When PtK2H6 (Fm-3m) is calculated with r2SCAN meta-GGA, the formation energy is -0.48 eV per atom.
When YRbCs2F6 (P-1) is calculated with HSE06 hybrid DFT, the theoretical band gap is 7.99 eV.
We ran r2SCAN meta-GGA on In11Zn7Ge7P25 (P1) and found that its formation energy is -0.31 eV per atom.
When Zn2La (P6/mmm) is calculated with DFT (PBE), the density is 6.52 g/cm³, the cohesive energy is 2.50 eV/atom and the states at Fermi level is 1.02 per eV per atom.
When Al8Fe5 (I4/mmm) is calculated with r2SCAN meta-GGA, the density is 4.56 g/cm³, the cohesive energy is 4.17 eV/atom and the states at Fermi level is 0.317 per eV per atom.
We ran r2SCAN meta-GGA on Pd2SbTe (P-6m2) and found that its magnetic moment is 0.00 μB per atom.
We ran r2SCAN meta-GGA on Na7K5O6 (C2) and found that its volume is 17.1 Å³ per atom.
When Li2WO4-IV (C2/c) is calculated with DFT (PBE), the volume is 10.7 Å³ per atom. As measured, it has a volume of 10.36 Å³/atom (diffraction).
When Pt2La2Sr (P4/mbm) is calculated with DFT (PBE), the theoretical band gap is 0.00 eV.
When NbAgO3 (I4/mcm) is calculated with r2SCAN meta-GGA, the formation energy is -2.07 eV per atom.
When Fe2CsP5O16 (Pc) is calculated with r²SCAN+U, the formation energy is -2.36 eV per atom.
We ran HSE06+D3 on BiSrSe2F (P4/nmm) and found that its volume is 24.0 Å³ per atom.
When InSrLiN2 (P3m1) is calculated with a learned potential, which relaxed it where DFT didn't, the volume, as a learned potential alone relaxes it is 14.34 Å³ per atom, the formation energy, as a learned potential alone relaxes it is -0.485 eV per atom and the energy above rivals, as a learned potential alone relaxes it is -17 meV per atom.
When Ag2YbSrSb2 (P3m1) (no spin) is calculated with r2SCAN meta-GGA, the formation energy is -0.82 eV per atom.
We ran DFT (PBE) on YOI (P4/nmm) and found that its volume is 26.9 Å³ per atom.
When LaKRbSbO5 (P4/nmm) is calculated with r2SCAN meta-GGA, the volume is 17.7 Å³ per atom.